## BaSrTi₂O₆ (BST50) (#99)
HSE03 results
computed smallest direct gap: 3.084 eV
lab value: BaSrTi2O6 (alloy, Pm-3m): smallest direct gap = 3.96 eV (film, optical transmittance)

## SnGeSe₄ (#65)
r2SCAN meta-GGA results
theoretical density: 5.444 g cm⁻³
⟨dNN⟩: 2.593 Å
length of lattice vector a: 8.931 Å
b-axis length: 8.965 Å
lattice parameter c: 3.865 Å
average nearest-neighbor distance at the 3-coordinate Se site: 2.644 Å

## AuAg₃I₄ (#156), (0001)-plane biaxial strain: -1.5%
PBE0@PBE results
computed energy band gap: 2.50 eV

## NiAgSrAs₂ (#119), (001)-plane biaxial strain: -1%
DFT (PBEsol) results
V/N: 19.0 Å3/atom